Calculated properties

Calculations on CuSeO3 [P21/m] with DFT-HSE06 yield a sizes of the largest moments within atomic spheres (Cu) of 0.73 μB and a sizes of the largest moments within atomic spheres (O) of 0.13 μB. Measurements on CuSeO3 (monoclinic, P21/c) find an ordered moment of 0.73 μB (for Cu, 1.5 K, neutron diffraction).